## RuCoAg2Al6 [P3m1]
SG4 results
volume per atom: 15.7 Å^3/atom

## h-boron nitride, (0001)-plane biaxial strain: -3%
GFN1-xTB (tight binding) results
volume per atom: 8.7 Å^3/atom
measured: unstrained BN (P63/mmc): volume 9.04 Å³/atom (diffraction)

## BaSrZrMnO6 [F-43m, No. 216], spin-parallel state
r2SCAN meta-GGA results
volume per atom: 12.8 Å^3/atom

## Rh7Co [Fm-3m, No. 225]
optB86b-vdW results
remark: not the ground state
volume per atom: 13.5 Å^3/atom

## NaBe4Sb3 [R-3m, No. 166]
SCAN+rVV10 results
volume per atom: 20.0 Å^3/atom

## Ti3Co3NiPtAl2 [Cm, No. 8], uniaxially strained by -2.4% along [010]
GGA-PBEsol results
volume per atom: 12.8 Å^3/atom

## SrLaO4 [C2/m, No. 12], C2/m ordering, 64% unlike pairs
SevenNet-l3i5 (machine-learned potential) results
volume per atom: 16.8 Å^3/atom

## Nb2SSeTe2 [P3m1, No. 156], P3m1 ordering, 8% unlike pairs
r2SCAN+D3(BJ) results
volume per atom: 23.8 Å^3/atom

## IrAuCd2In2 [P4/mmm, No. 123]
HSE06 hybrid DFT results
volume per atom: 22.6 Å^3/atom

## Cs2LiRhF6 [P-3m1, No. 164]
GGA-PBEsol results
volume per atom: 16.9 Å^3/atom

## Pt3Cu4 [R3m, No. 160]
GGA-PBEsol results
volume per atom: 13.2 Å^3/atom

## FeCo2Ir2ZnGa2 [P4mm]
r2SCAN meta-GGA results
volume per atom: 12.6 Å^3/atom

## RuPt3 [P4/nmm, No. 129], 2.5 GPa
r2SCAN meta-GGA results
volume per atom: 14.8 Å^3/atom

## BaCaCdAs2 [Cmc2_1, No. 36]
PET-MAD-S 1.6 (machine-learned potential) results
volume per atom: 28.4 Å^3/atom

## Sr2Mn4Si3Ge [Amm2, No. 38], 6 GPa
GGA-PBEsol results
volume per atom: 16.2 Å^3/atom

## C6Cl2N2S4 [P2_1/c, No. 14], 6 GPa
rVV10 results
volume per atom: 13.7 Å^3/atom
measured: C6Cl2N2S4 (P21/c) at ambient pressure: volume 16.90 Å³/atom (293 K, diffraction)

## NaCa4Ta3O12 [Im-3m, No. 229]
r2SCAN meta-GGA results
volume per atom: 12.9 Å^3/atom

## Ni3Pd3InSn [Pm, No. 6]
GGA-PBEsol results
volume per atom: 14.2 Å^3/atom

## Hf3AuN [Pm-3m, No. 221], (110)-plane biaxial strain: +2%
OFR2 results
volume per atom: 16.9 Å^3/atom

## HfFePd6 [P4/mmm, No. 123], (001)-plane biaxial strain: -0.8%
r2SCAN+rVV10 results
volume per atom: 14.8 Å^3/atom

## Au3In [Pmmn, No. 59]
MACE-MPA-0 (machine-learned potential) results
volume per atom: 19.0 Å^3/atom
measured: volume 17.98 Å³/atom (diffraction)

## BTe3O3F15 [P6_3/m, No. 176], (0001)-plane biaxial strain: +1.5%
rVV10 results
volume per atom: 14.8 Å^3/atom
measured: unstrained BTe3O3F15 (P63/m): volume 15.40 Å³/atom (diffraction)

## CuVO3 [Im-3, No. 204], (001)-plane biaxial strain: -2%
r2SCAN meta-GGA results
volume per atom: 9.1 Å^3/atom

## Y2Mn3CoSi4 [P-4m2, No. 115]
GGA-PBEsol results
volume per atom: 14.9 Å^3/atom